First-principles data

Task: estimate the MS1 result for InAl5AsSb5 (P3m1) (at 3 GPa).
Answer: volume 28.2 Å³/atom

Q: What does hybrid DFT (HSE06) give for WCo4Al3 (I4/mmm)?
A: The volume is 12.1 Å³/atom.

Q: What does AM05 give for Nb₃AlC₂ (P6₃/mmc, #194)?
A: The volume is 13.2 Å³/atom.

Task: estimate the DFT (r2SCAN) result for Cu₂CdSnSe₃S (Cm, #8).
Answer: volume 23.7 Å³/atom

As measured, Al (Fm-3m) has a volume of 16.60 Å³/atom (diffraction).
Task: estimate the SevenNet-0 (machine-learned potential) result for Al (P6/mmm, #191).
Answer: volume 17.0 Å³/atom

In experiments on SnS (Fm-3m), the volume is 24.39 Å³/atom (diffraction).
Task: estimate the DFT (LDA) result for rock-salt SnS (remark: doubtful: the cell's symmetry or starting geometry may have kept it from a lower structure).
Answer: volume 23.1 Å³/atom

Task: estimate the PET-MAD-S 1.6 (machine-learned potential) result for Ge₂HfN₄ (R3m, #160).
Answer: volume 11.1 Å³/atom

Q: What does hybrid DFT (HSE06) give for LiAgO2 (C2/m)?
A: The volume is 10.9 Å³/atom.

Q: What does r2SCAN+D4 give for Al₂S₂Te (I4₁md, #109)?
A: The volume is 25.2 Å³/atom.

Task: estimate the hybrid DFT (HSE06) result for BaRuCuGe₂ (I4̄m2, #119).
Answer: volume 21.3 Å³/atom

Task: estimate the DFT-PBEsol result for CuGa₃Sb₂Te₂ (P4̄m2, #115).
Answer: volume 27.7 Å³/atom

Task: estimate the r2SCAN+SOC result for Sc2AgC (R-3m).
Answer: volume 17.1 Å³/atom

Task: estimate the DFT-PBEsol result for PtCoO₂ (R3̄m, #166) (at 15 GPa).
Answer: volume 9.6 Å³/atom

Q: What does SevenNet-0 (machine-learned potential) give for CsKSb₂SSe₃ (P1, #1) (-2.25% biaxial strain in the (001) plane)?
A: The volume is 37.9 Å³/atom.

Task: estimate the HISS result for HfWO₅ (Amm2, #38).
Answer: volume 13.9 Å³/atom

Q: What does DFT (r2SCAN) give for NiAgSn₈ (C222, #21)?
A: The volume is 24.3 Å³/atom.

Q: What does DFT (r2SCAN) give for Rb₃Sc₂AlSb₃H₃ (R3, #146)?
A: The volume is 29.9 Å³/atom.

Measurements on unstrained GaN (P63mc) find a volume of 11.52 Å³/atom (diffraction).
Q: What does Tersoff (force field) give for GaN (R3m) (-0.8% biaxial strain in the (0001) plane)?
A: The volume is 11.3 Å³/atom.

Q: What does PET-OMAD-S+D3(BJ) (machine-learned potential) give for LiICl2 (P63/mmc)?
A: The volume is 24.0 Å³/atom.

Experiment gives HfSi (Pnma) a volume of 16.97 Å³/atom (diffraction).
Task: estimate the SOGGA result for HfSi (Cmcm, #63).
Answer: volume 16.5 Å³/atom

Q: What does PET-OMat-S+D3(BJ) (machine-learned potential) give for BeInAlTeSe₃ (P1, #1) (at 3 GPa)?
A: The volume is 23.7 Å³/atom.

Q: What does DFT (r2SCAN) give for Ba₂Mg₂Se₃S (Pmm2, #25)?
A: The volume is 28.0 Å³/atom.

Task: estimate the vdW-DF2 result for Hf3TiC2Ge2 (P3m1).
Answer: volume 16.4 Å³/atom

Task: estimate the HISS result for NaLi₃Be₂Te₄ (Cm, #8).
Answer: volume 23.1 Å³/atom

Q: What does PET-OMat-S (machine-learned potential) give for Na₂ThSb₂ (P3̄m1, #164)?
A: The volume is 32.1 Å³/atom.

Measurements on KAgSe (P4/nmm) find a volume of 25.84 Å³/atom (diffraction).
Q: What does SG4 give for KAgSe (P4/nmm, #129)?
A: The volume is 25.2 Å³/atom.

Q: What does DFT-PBEsol give for Zr₂SiGeO₈ (I4̄m2, #119) (-1% biaxial strain in the (110) plane)?
A: The volume is 11.2 Å³/atom.

Q: What does PET-OMat-S (machine-learned potential) give for ordered PbSe₀.₂Te₀.₈ (C2/m, #12)?
A: The volume is 34.3 Å³/atom.

Task: estimate the DFT (r2SCAN) result for Ir4P4Te3S (R3).
Answer: volume 17.8 Å³/atom

Task: estimate the vdW-DF2 result for MnCoNi₄ (Pmm2, #25) (at 10 GPa).
Answer: volume 11.3 Å³/atom

Task: estimate the N12 result for InAuCu₂Sn₈ (I4/mmm, #139).
Answer: volume 24.6 Å³/atom

Q: What does hybrid DFT (HSE06) give for Hg4ZnS2Te3 (R3m)?
A: The volume is 30.2 Å³/atom.